At the rev-vdW-DF2 level, a (111)-oriented surface of elemental rhodium (Fm-3m, #225) (remark: not checked against measurements) shows a work function Φ of 5.4 eV. Experiment gives the (111) surface of Rh (Fm-3m) a work function of 5.46 eV (single crystal, (111) face, recommended value from a review of measurements).
According to LDA on rescaled PBEsol geometries, a (11-26)-oriented surface of elemental ruthenium (P6_3/mmc, #194) (unreconstructed (0001) vicinal) (remark: not checked against measurements) has a work function Φ of 4.7 eV. As measured, Ru (hcp, P63/mmc) has a work function of 4.71 eV (298 K).
According to PBEsol on r2SCAN+rVV10 geometries, the bare Ni(100) slab has a work function Φ of 5.0 eV.
At the r2SCAN+rVV10 level, Ir-substituted Ta(110) with 25% Ir in the first atomic layer (remark: the added element's arrangement is assumed) shows a work function Φ of 4.7 eV.
According to r2SCAN+rVV10 on rescaled PBEsol geometries, a (553)-oriented surface of nickel disilicide (fluorite-type, no reconstruction, stoichiometric stepped surface with (111) terraces ending in a full Si-Ni-Si layer, edge termination ranked most stable by PBEsol at the midpoint of the chemical potential range, minimum coordination number 6 (on Ni)) (remark: not checked against measurements) has a work function Φ of 4.8 eV.
At the DFT (PBEsol) level, Ta-substituted W(110) with 25% Ta in the first atomic layer (remark: the added element's arrangement is assumed) shows a work function Φ of 4.8 eV.
At the RPBE//rev-vdW-DF2 level, a (001)-oriented surface of intermetallic CuAl (C2/m, #12) (outer planes as cut: Cu/Cu/Al/AlCu at depths of 0.0/0.1/1.3/1.4 Å, axes: 12.1 × 4.1 × 6.9 Å) (remark: not checked against measurements) shows a work function Φ of 4.5 eV.
At the optB88-vdW//rev-vdW-DF2 level, a (301)-oriented surface of cobalt monosilicide (P2_13, #198) (outer planes as cut: Co/Si/Si/Si2 at depths of 0.0/0.3/0.4/0.6 Å) (remark: not checked against measurements) shows a work function Φ of 4.8 eV. In experiments on CoSi (P213), the work function is 4.87 eV (polycrystal).